DFT results

rhombohedral BiErO3 (R3c)
functional: r2SCAN, of the electrons alone, at long wavelengths
n: 2.218
optical birefringence: 0.034

Ac2TiGe2O9 (I222)
functional: r2SCAN, of the electrons alone, at long wavelengths
n: 2.036
optical birefringence: 0.055

orthorhombic Ba2SiO4
functional: r2SCAN, of the electrons alone, at long wavelengths
n: 1.829
optical birefringence: 0.029
expt.: refractive index = 1.83 (at 589 nm, greatest principal value, immersion)

rhombohedral Pb2Li2Te3 (R-3m)
functional: r2SCAN, of the electrons alone, at long wavelengths
n: 3.540
optical birefringence: 0.629

orthorhombic CuK2As (Cmcm)
functional: r2SCAN, of the electrons alone
n: 2.434

K2HgTiO4 (Amm2)
functional: r2SCAN, of the electrons alone, at long wavelengths
n: 2.053
optical birefringence: 0.365

orthorhombic NbRb3O4 (Pmn2_1)
functional: r2SCAN, of the electrons alone, at long wavelengths
n: 1.572
optical birefringence: 0.013

TbScTa2O8 (P2)
functional: r2SCAN, of the electrons alone, at long wavelengths
n: 2.120
optical birefringence: 0.099

KZn2ScTe4 (P-3m1)
functional: r2SCAN, of the electrons alone, at long wavelengths
n: 2.714
optical birefringence: 0.322

monoclinic OsRuSi2 (P2_1)
functional: r2SCAN, of the electrons alone, at long wavelengths
n: 5.130
optical birefringence: 0.177

hexagonal LiF (P6_3/mmc)
functional: r2SCAN, of the electrons alone, at long wavelengths
n: 1.411
optical birefringence: 0.001
expt.: LiF (NaCl type, Fm-3m): refractive index = 1.3915

β-Zn2BaP2
functional: r2SCAN, of the electrons alone, at long wavelengths
n: 3.261
optical birefringence: 0.262

CdZn(SeCN)4 (I-4)
functional: r2SCAN, of the electrons alone, at long wavelengths
n: 1.847
optical birefringence: 0.072

monoclinic AlCa2AsO6 (P2_1/c)
functional: r2SCAN, of the electrons alone, at long wavelengths
n: 1.924
optical birefringence: 0.009

monoclinic V2PbO6 (C2/m)
functional: r2SCAN, of the electrons alone, at long wavelengths
n: 2.207
optical birefringence: 0.213

orthorhombic LiRbCl2 (Cmcm)
functional: r2SCAN, of the electrons alone, at long wavelengths
n: 1.544
optical birefringence: 0.004

orthorhombic PtK2As2 (Cmcm)
functional: r2SCAN, of the electrons alone, at long wavelengths
n: 2.862
optical birefringence: 0.923

rhombohedral CuLuO2 (R-3m)
functional: r2SCAN, of the electrons alone, at long wavelengths
n: 2.190
optical birefringence: 0.177

Ba3Ti2O7 (Fmm2)
functional: r2SCAN, of the electrons alone
n: 2.208
optical birefringence: 0.045

double perovskite WCdSr2O6 (P2_1/c)
functional: r2SCAN, of the electrons alone, at long wavelengths
n: 2.083
optical birefringence: 0.016

CsVTeO6 (P41)
functional: r2SCAN, of the electrons alone, at long wavelengths
n: 2.198
optical birefringence: 0.074

monoclinic SrSiN2 (P2_1/c)
functional: r2SCAN, of the electrons alone, at long wavelengths
n: 2.105
optical birefringence: 0.050

orthorhombic K2TeSe2 (Cmc2_1)
functional: r2SCAN, of the electrons alone
n: 2.642
optical birefringence: 1.151

CaSn2S3 (P-3m1)
functional: r2SCAN, of the electrons alone, at long wavelengths
n: 3.240
optical birefringence: 0.297

monoclinic CuLi4SbO5 (C2/m)
functional: r2SCAN, of the electrons alone, at long wavelengths
n: 1.910
optical birefringence: 0.076

rhombohedral NiCaO3 (R-3)
functional: r2SCAN, of the electrons alone, at long wavelengths
n: 2.620
optical birefringence: 0.561

tetragonal PaLiN2 (I4_1/amd)
functional: r2SCAN, of the electrons alone, at long wavelengths
n: 2.740
optical birefringence: 0.042

monoclinic Co9Y2Li3O18 (C2/m)
functional: r2SCAN, of the electrons alone, at long wavelengths
n: 2.452
optical birefringence: 0.563

Lu2(BO3)F3 (R32)
functional: r2SCAN, of the electrons alone, at long wavelengths
n: 1.648
optical birefringence: 0.030

tetragonal HfSrN2 (P4/nmm)
functional: r2SCAN, of the electrons alone, at long wavelengths
n: 2.446
optical birefringence: 0.037

tetragonal TiHf3O8 (I-42m)
functional: r2SCAN, of the electrons alone, at long wavelengths
n: 2.235
optical birefringence: 0.130

monoclinic Al2Cu2Se3S (C2)
functional: r2SCAN, of the electrons alone, at long wavelengths
n: 2.591
optical birefringence: 0.036